Computed values

- GaInO3 (R32): DFT (r2SCAN) energy of formation -1.90 eV/atom
- nickeline (NiAs) (P63/mmc), (11-20) surface, 5.5 Å film: DFT (PBEsol) work function 4.91 eV
- Ge2CrWTe6, 2D sheet: PET-OMat-S (machine-learned potential) energy of formation 0.01 eV/atom
- Li4TaBiNb2O12 (R3): DFT (PBEsol) calculated band gap 1.99 eV
- PtInGa (F-43m), (110) slab, 10.9 Å thin film: DFT (PBE) work function 4.36 eV
- Al3GaAs4 (Pm-3m): DFT (PBEsol) (remark: doubtful: it includes the strain energy of another functional's geometry) energy of mixing from AlAs and GaAs in the Fm-3m structure 1.996 meV/atom
- TiTaGe2Si2 (F222), (110) slab, 4.2 Å thin film: DFT (PBEsol) mean distance to the nearest neighbour 2.558 Å, distance between the film's outermost nuclei 3.005 Å, shortest distance between two atoms 2.513 Å
- AuPdSn2 (P-3m1), (11-20) surface, 8.5 Å film: DFT (PBEsol) density of states within about 0.2 eV of the Fermi level 0.643 states/eV per atom
- InGaAsSb (P3m1), (11-20) slab, 4.3 Å thin film: B3LYP calculated smallest direct gap 2.476 eV
- AgAlCl4 (silver tetrachloroaluminate) (C2/m): rev-vdW-DF2 hole mass (harmonic mean over directions) 3.024 m_e
- Pb2SSe (R-3m), (11-20) surface, 6.4 Å film: DFT (PBE) (remark: doubtful: it includes the strain energy of another functional's geometry) surface energy 0.57 J/m2
- CaSnO3 (R-3): SevenNet-0 (machine-learned potential) shear modulus (Hill average) 52.33 GPa, Young's modulus (Hill average) 137.3 GPa, elastic constant C11 215.0 GPa, elastic constant C12 108.0 GPa, elastic constant C13 74.00 GPa, elastic constant C33 168.4 GPa; vs lab value: CaSnO3 (Pnma): shear modulus 89.3 GPa (powder, ultrasonic interferometry)
- TiCrB4 (P6/mmm), Mg on the Ti site (MgTi), sublattice concentration 1/4: DFT (PBEsol) substitution energy 3.19 eV
- SnGeBi3SbTe8 (Cm): PBE+D3(BJ) (remark: doubtful: the gap is so narrow that the bands may be inverted) hole mass (harmonic mean over directions) 0.175 m_e
- Sn3PbS4 (Pm-3m): DFT (PBE) volume 25.5 Å³/atom
- InGa2AsSb2 (P3m1), neutral Sb-on-As antisite, 24-atom cell: DFT-LDA density of states within about 0.4 eV of the Fermi level 0.085 states/eV per atom
- TiSn2Se6 (C2/m), 2D sheet, 1 ML: DFT-LDA (remark: doubtful: it includes the strain energy of another functional's geometry) energy of formation -0.50 eV/atom
- ZrVF6 (I4/mmm), La on the Zr site (La_Zr), sublattice concentration 1/4: DFT (PBEsol) lattice constant a 5.792 Å, lattice constant c 8.188 Å, mean distance from the doped site to its 6 nearest neighbours 2.243 Å, change in volume per atom 4.453 %
- Pt3TeSSe4 (Cm), neutral Pt vacancy (VPt) (next to 1 S, 3 Se and 2 Te), 27-atom cell, μ_i = μ_i(pure element): DFT-LDA (remark: doubtful: it includes the strain energy of another functional's geometry) defect formation energy 1.95 eV
- VTaC2 (P4/mmm), (110) slab, 10.8 Å thin film: SevenNet-l3i5 (machine-learned potential) surface energy 1.67 J/m2
- Cr (chromium metal), slab cut parallel to the (111) plane, ~11 Å thick, outermost Cr replaced by Co: rVV10 density of states within about 0.2 eV of the Fermi level 0.877 states/eV per atom, spin polarisation near the Fermi level -4.20 %, largest spin moment on one atom 1.130 μB
- β-silicon nitride, neutral N vacancy (VN) (site 2 of 2), 42-atom supercell: PBE+D3(BJ) net spin moment of the cell 0.999 μB, largest spin moment on one atom 0.103 μB
- Mn2SSe (P3m1), (11-20) slab, 4.0 Å thin film: vdW-DF2 (remark: not the ground state; doubtful: it includes the strain energy of another functional's geometry) surface energy 0.48 J/m2
- 2H-WSSe (P63mc), sheet, 2 layers: DFT (r2SCAN) (remark: doubtful) ionization energy 5.87 eV